Computed values

r²SCAN gives AgBaPO4 in I-4, no. 82 a calculated minimum vertical band gap of 3.171 eV.
r²SCAN gives Hg2CuBS4 in I-4, no. 82 (uniaxial strain ∥ [100]: +1.5%) a lattice parameter c of 10.12 angstrom, a density of 6.500 g/cm^3, an average distance from each atom to its closest neighbor of 2.148 angstrom, a shortest bond length from S to its first coordination sphere of 1.943 angstrom, a d_max from S to its first coordination shell of 1.946 angstrom and a mean lateral strain ε_lat of -0.596 %.
SOGGA11-X gives AlBiPAs in Cc, no. 9 a mean atomic volume of 26.0 Å³ per atom.
r²SCAN gives SnS2 in P21, no. 4 a calculated minimum vertical band gap of 1.994 eV. When SnS2 (CdI2 type (C6), P-3m1) is measured, the smallest direct gap is 2.88 eV (direct transition, optical absorption).
PBEsol gives Nb2TiN in P4/nmm, no. 129 (using the HfNb2N cell parameters) a DOS near EF (about ±0.2 eV) of 0.728 states/eV per atom.
WC gives NaLiCdO2 in P3m1 (remark: doubtful: it includes the strain energy of another functional's geometry) an enthalpy of formation of -1.36 eV/atom.
HISS predicts that Ga4Mn in Im-3m, no. 229 has a mean atomic volume of 18.3 Å³ per atom.
PBEsol gives TaRh2Al in P4/mmm (on the lattice of WRh2Al) a DOS near EF (about ±0.2 eV) of 0.462 states/eV per atom and an avg. Fermi velocity vF of 6.420 10⁵ m/s.
r²SCAN predicts that Li2O in Pnma, no. 62 (uniaxial strain ∥ [100]: +0.8%) (remark: doubtful: the cell may not be fully relaxed) has a mean atomic volume of 7.6 Å³ per atom. As measured, unstrained Li2O (Fm-3m) has a volume of 8.19 Å³/atom (diffraction).
TM predicts that TiHfSi in P4/nmm, no. 129 (uniaxial strain ∥ [110]: +0.8%) has a DOS near EF (about ±0.2 eV) of 0.819 states/eV per atom, an E_strain of 0.701 meV/atom and a tension-positive uniaxial stress of 1.962 GPa.
rev-vdW-DF2 predicts that Hf2Ge in I4/mcm, no. 140 has a DOS near EF (about ±0.2 eV) of 0.381 states/eV per atom.
PET-OMat-S (machine-learned potential) gives ZnIr2La2 in Immm, no. 71 a mean atomic volume of 22.3 Å³ per atom.
r²SCAN gives Al2Ga2In3P7 in I-4m2, no. 119 (remark: without LO-TO splitting) a highest phonon wavenumber at q = 0 (without LO–TO splitting) of 451 cm⁻¹.
HSE06 gives Ga3PBi2 in P3m1, no. 156 a DOS near EF (about ±0.2 eV) of 0.071 states/eV per atom.
PBEsol predicts that AlGa3As3Sb in R3m, no. 160 (remark: doubtful) has a κL,c(300 K) of 15.63 W m-1 K-1.
PET-OMAD-S (machine-learned potential) predicts that Sc5SbP4 in Immm has a K0 of 93 GPa.
PBEsol gives Cd5Sr in P6/mmm, no. 191 an enthalpy of formation of -0.19 eV/atom.
SCAN predicts that Ni2AgSb in Fm-3m (on the lattice of Ni2CuSb) has a DOS near EF (about ±0.2 eV) of 0.425 states/eV per atom, an avg. Fermi velocity vF of 7.473 10⁵ m/s and a maximum site-projected spin moment of 0.000 μB.
PBEsol predicts that Al3P2As in C222, no. 21 has a lowest Γ-point phonon frequency excluding acoustic modes (imaginary reported as negative) of 100.0 cm⁻¹, a direction-averaged optical dielectric constant of 8.710, a Tr(κL)/3 at 300 K of 36.61 W m-1 K-1, an average κL at 300 K (isotopically pure) of 36.61 W m-1 K-1 and a zero-frequency electronic refractive index (directional average) of 2.951.
SOGGA11 gives Na2CsSbSe4 in I-42m, no. 121 a me* of 1.45 m0.
r²SCAN gives ordered MgSe0.6Te0.4 in R3m, no. 160 (remark: without LO-TO splitting) a highest phonon wavenumber at q = 0 (without LO–TO splitting) of 327 cm⁻¹.
HSE06 gives In2ScLaO6 in R-3, no. 148 (uniaxial strain ∥ [11-20]: -1.6%) a calculated VBM–CBM gap of 4.41 eV.
PBE0-1/3 predicts that AlB2N3 in I-4m2 (at 3 GPa) has a calculated minimum vertical band gap of 6.513 eV.
optB86b-vdW predicts that LuFrSe2 in P63/mmc, no. 194 (remark: doubtful: it includes the strain energy of another functional's geometry) has an enthalpy of formation of -1.69 eV/atom.
r²SCAN predicts that AuYBaTe3 in P21/m, no. 11 has a hole effective mass (harmonic mean over directions) of 0.441 m0.
r²SCAN predicts that Lu4Sr3O9 in R3, no. 146 has a mean atomic volume of 15.3 Å³ per atom.
HSE06 gives ordered Zn0.25Mg0.75 in P-6m2, no. 187 (remark: without LO-TO splitting) a highest phonon wavenumber at q = 0 (without LO–TO splitting) of 245 cm⁻¹.
PBEsol+DMFT gives β-W-type InNb3 (P = 6 GPa) a largest screened d-shell local moment in the paramagnetic phase of 0.195 μB, a largest instantaneous d-shell magnetic moment of 1.749 μB and an effective mass enhancement of 1.148.
HSE06 gives AlZnSc2 in P4/mmm, no. 123 ((110) biaxial strain, ε = +2%) a lowest Γ-point phonon frequency excluding acoustic modes (imaginary reported as negative) of 147.7 cm⁻¹.
HSEsol gives Ca2Pd3In in R-3m a lowest Γ-point phonon frequency excluding acoustic modes (imaginary reported as negative) of 73.45 cm⁻¹.
HSE06 predicts that Hg3Cd4S6Se in R3m, no. 160 (P = 1 GPa) has a mean atomic volume of 25.7 Å³ per atom.
r²SCAN gives Sr2CdO3 in I4/mmm (at 16 GPa) a lowest Γ-point phonon frequency excluding acoustic modes (imaginary reported as negative) of 96.72 cm⁻¹, a direction-averaged optical dielectric constant of 4.188, a zero-frequency electronic refractive index (directional average) of 2.046 and a birefringence n∥ − n⊥ relative to the optic axis of 0.003.